Simulation summary

Formula; Space group; measured; Method; Mean atomic volume [Å³ per atom]
double perovskite Ba2NiMoO6; Fm-3m; volume = 13.03 Å³/atom (diffraction); r2SCAN+U; 13.1
Fe13Pt3; Pm-3m; -; r²SCAN; 12.7